{"compound": "LaBiAl2O6", "space_group": "R32, rhombohedral", "system": "titanium-for-bismuth substitution (Ti_Bi), 1 in every 4 substituted", "method": "PBEsol", "a-axis length [Å]": 5.325, "cell parameter along the c axis [Å]": 12.99, "average nearest-neighbor distance at the 3-coordinate dopant site [Å]": 2.081, "relative variation of the volume per atom [%]": -1.182}
{"compound": "Co2NiSi6", "space_group": "P-3m1", "method": "LDA", "atomic volume [A^3/atom]": 12.4}
{"compound": "CaCuP", "space_group": "P63/mmc, hexagonal", "method": "SCAN", "remark": "doubtful", "mean density of states in a window of roughly ±0.4 eV centred on E_F [states/eV per atom]": 0.075}
{"compound": "CoCu2", "space_group": "I4/mmm", "method": "PBE", "mean density of states in a window of roughly ±0.2 eV centred on E_F [states/eV per atom]": 0.819, "⟨v_F⟩ [10⁵ m/s]": 3.549, "DOS spin polarization near E_F [%]": -62.15, "largest on-site spin moment [Bohr magnetons]": 1.649}
{"compound": "VOCl", "space_group": "Pmmn, orthorhombic", "system": "cobalt-for-vanadium substitution (Co_V), 12.5% Co doping", "method": "vdW-DF-C09", "mean density of states in a window of roughly ±0.4 eV centred on E_F [states/eV per atom]": 0.755, "DOS spin polarization near E_F [%]": 73.24, "total spin moment per cell [Bohr magnetons]": 15.38, "largest on-site spin moment [Bohr magnetons]": 2.290}
{"compound": "ordered ScGa0.5Al0.5O3", "space_group": "R3, rhombohedral", "system": "tin-for-gallium substitution (Sn_Ga), 1 in every 4 substituted", "method": "PET-OMat-S+D3(BJ) (machine-learned potential)", "substitution energy E_sub [eV]": 1.30}
{"compound": "YAlGe", "space_group": "Cmcm, orthorhombic", "system": "(100) facet, 6.1 Å thick layer", "method": "PBE", "E_vac − E_F [eV]": 3.48}
{"compound": "BeSnAs2", "space_group": "R3m, rhombohedral", "system": "(11-20) facet, 6.0 Å thick layer", "method": "HSE06", "remark": "doubtful: the gap is so narrow that the bands may be crossed or inverted", "calculated band-gap energy [eV]": 0.13}
{"compound": "alpha-SnO", "space_group": "P4/nmm, tetragonal", "system": "freestanding sheet, 5-layer-thick film", "method": "PBEsol+D3(BJ)", "remark": "doubtful: the gap is so narrow that the bands may be crossed or inverted", "calculated band-gap energy [eV]": 0.14, "experimental value": "SnO (P4/nmm): optical gap = 4.2 eV (nanostructure, 1 layer, electron energy-loss onset)"}
{"compound": "HfTi2N3", "space_group": "Immm, orthorhombic", "system": "(001) facet, 4.6 Å thick layer", "method": "PBE", "⟨d_NN⟩ [Å]": 2.126, "film thickness measured between the outermost atomic centers [Å]": 3.102, "smallest interatomic separation [Å]": 2.063}
{"compound": "ordered Ge0.25Si0.75O2", "space_group": "C2, monoclinic", "system": "silver-for-silicon substitution (Ag_Si) (site 2 of 2), 1 in every 6 substituted", "method": "LDA", "total spin moment per cell [Bohr magnetons]": 1, "largest on-site spin moment [Bohr magnetons]": 0.112}
{"compound": "ordered MoSe0.5Te1.5", "space_group": "P3m1, trigonal", "system": "neutral tellurium vacancy defect (v_Te) (site 3 of 3), 24-atom supercell", "method": "vdW-DF-C09", "calculated highest occupied to lowest unoccupied eigenvalue gap [eV]": 0.000}
{"compound": "Al3P2As", "space_group": "P1, triclinic", "system": "neutral aluminum interstitial (Al_i), 24-atom supercell", "method": "HSE06+D3(BJ)", "remark": "doubtful", "total spin moment per cell [Bohr magnetons]": 0.000, "largest on-site spin moment [Bohr magnetons]": 0.000}
{"compound": "Na2Li2InVO6", "space_group": "Cm", "method": "PBE+U", "remark": "doubtful", "average electron effective mass [m_0]": 4.29}
{"compound": "ordered Ga0.5Al0.5Sb", "space_group": "Cm, monoclinic", "system": "(010) facet, 8.4 Å thick layer", "method": "WC", "mean density of states in a window of roughly ±0.2 eV centred on E_F [states/eV per atom]": 0.346}
{"compound": "Hf2NbWO8", "space_group": "P1, triclinic", "method": "MS2", "remark": "doubtful: it includes the strain energy of another functional's geometry", "energy relative to the composition-weighted average of HfWO4 and HfNbO4 in their Pc forms [meV atom⁻¹]": 1.608}
{"compound": "Pt2Pd4Si3", "space_group": "Amm2, orthorhombic", "system": "antimony-for-silicon substitution (Sb_Si) (next to 5 Pd and 4 Pt), 8.33% Sb doping", "method": "PBEsol", "mean density of states in a window of roughly ±0.4 eV centred on E_F [states/eV per atom]": 0.179}
{"compound": "Pt2Ag2MgPb", "space_group": "Imm2, orthorhombic", "method": "WC", "mean density of states in a window of roughly ±0.4 eV centred on E_F [states/eV per atom]": 0.380}
{"compound": "sinoite (Si2N2O)", "system": "neutral nitrogen vacancy defect (v_N), 30-atom supercell", "method": "HSE06@PBE", "calculated widest band gap in the vicinity of the Fermi level [eV]": 2.256, "calculated highest occupied to lowest unoccupied eigenvalue gap [eV]": 1.709, "total spin moment per cell [Bohr magnetons]": 1, "largest on-site spin moment [Bohr magnetons]": 0.182}
{"compound": "Al2CS", "space_group": "R3m, rhombohedral", "method": "PBE", "Voigt–Reuss–Hill shear modulus [GPa]": 58.26, "Hill-averaged Young's modulus [GPa]": 143.1, "C11 [GPa]": 218.3, "C12 [GPa]": 60.77}
{"compound": "ordered AlP0.75As0.25", "space_group": "Amm2, orthorhombic", "system": "lead-for-aluminum substitution (Pb_Al) (next to 2 As and 2 P), 25% Pb doping", "method": "LDA", "a-axis length [Å]": 3.928, "cell length b [Å]": 8.280, "cell parameter along the c axis [Å]": 11.07, "average nearest-neighbor distance at the 4-coordinate dopant site [Å]": 2.664, "relative variation of the volume per atom [%]": 8.593}
{"compound": "InAlO3", "space_group": "R32, rhombohedral", "system": "lead-for-indium substitution (Pb_In), 1 in every 8 substituted", "method": "MS2", "remark": "doubtful: it includes the strain energy of another functional's geometry", "substitution energy E_sub [eV]": 2.75}
{"compound": "InGaAsSb", "space_group": "R3m", "system": "(11-20) surface, 8.6 Å film", "method": "PBE", "remark": "doubtful: it includes the strain energy of another functional's geometry", "surface energy γ [J/m^2]": 0.26}
{"compound": "Sr2AsH", "space_group": "P4/mmm, tetragonal", "system": "neutral hydrogen vacancy defect (v_H), 32-atom supercell, referenced to the pure elements", "method": "PBEsol", "formation energy E_f [eV]": 1.34}
{"compound": "Fe2Co2PtNi", "space_group": "Amm2, orthorhombic", "method": "PET-OMat-S (machine-learned potential)", "Voigt–Reuss–Hill shear modulus [GPa]": 69.81, "Hill-averaged Young's modulus [GPa]": 183.8}
{"compound": "matlockite-type BaFCl", "space_group": "P4/nmm", "system": "(100) surface, 4.3 Å film", "method": "PBEsol", "surface energy γ [J/m^2]": 0.36}
{"compound": "SnSi2Ge3", "space_group": "P3m1", "system": "(11-20) surface, 8.1 Å film, hydrogen-capped", "method": "PBEsol", "electron affinity [eV]": 3.42}
{"compound": "MgSn2Br6", "space_group": "P-31m, trigonal", "system": "(10-10) facet, 6.2 Å thick layer", "method": "MACE-MPA-0 (machine-learned potential)", "surface energy γ [J/m^2]": 0.15}
{"compound": "MnSbS2Br", "space_group": "C2/m, monoclinic", "system": "(010) facet, 7.6 Å thick layer", "method": "PET-OMat-S (machine-learned potential)", "surface energy γ [J/m^2]": 0.25}
{"compound": "PbSnSSe", "space_group": "R3m, rhombohedral", "system": "(11-20) facet, 4.3 Å thick layer", "method": "HSE06", "electron affinity [eV]": 3.16}
{"compound": "dreyerite (BiVO4)", "system": "(110) facet, 10.5 Å thick layer", "method": "PBE+U", "surface energy γ [J/m^2]": 0.49}
{"compound": "ordered W0.75Mo0.25Se1.5Te0.5", "space_group": "Pm, monoclinic", "method": "PW91", "remark": "doubtful: it includes the strain energy of another functional's geometry", "enthalpy of formation [eV/atom]": -0.46}